InNa$_3$Se$_2$ (Pmmm); r2SCAN (remark: doubtful: the k-mesh, or the interpolation on it, may be too coarse); mean atomic volume: 31.5 Å³ per atom
Nb2O5 (P21/m), -2.4% uniaxial strain along [100]; PET-OMAD-S+D3(BJ) (machine-learned potential); mean atomic volume: 11.8 Å³ per atom; vs experimental value: unstrained Nb2O5 (C2/c): volume = 11.91 Å³/atom (diffraction)
Ag9Pd5 (P3m1); vdW-DF-C09; mean atomic volume: 16.0 Å³ per atom
TaWS2Se2 (P3m1), -1.5% biaxial strain in the (0001) plane; r2SCAN+rVV10; mean atomic volume: 19.6 Å³ per atom
YAlSc$_8$Ga$_2$N$_{12}$ (C2/m); PBEsol; mean atomic volume: 10.9 Å³ per atom
ZnSiN2 (P3m1); PBE; mean atomic volume: 10.8 Å³ per atom
zinc-blende ZnSe; SevenNet-0 (machine-learned potential); mean atomic volume: 23.6 Å³ per atom; vs experimental value: volume = 22.76 Å³/atom (diffraction)
ordered Cd$_{0.5}$Hg$_{0.5}$SnS$_2$ (P3m1); r2SCAN; mean atomic volume: 26.8 Å³ per atom
Mn$_2$As (P4/nmm), +2.4% strain applied along the [110] axis; PBEsol; mean atomic volume: 13.3 Å³ per atom; vs experimental value: unstrained Mn2As (P4/nmm): volume = 14.86 Å³/atom (diffraction)
YSc$_4$GaN$_6$ (P4mm), 9 GPa; PBEsol; mean atomic volume: 11.1 Å³ per atom
ordered Mo$_{0.75}$W$_{0.25}$S$_2$ (Imm2), +2% (010) biaxial strain; GFN1-xTB (tight binding) (remark: doubtful: it relaxed to a cell whose proportions differ from the given one's by over 8%); mean atomic volume: 18.2 Å³ per atom
Sr$_2$AsVO$_6$ (P4/mmm); PBEsol; mean atomic volume: 11.6 Å³ per atom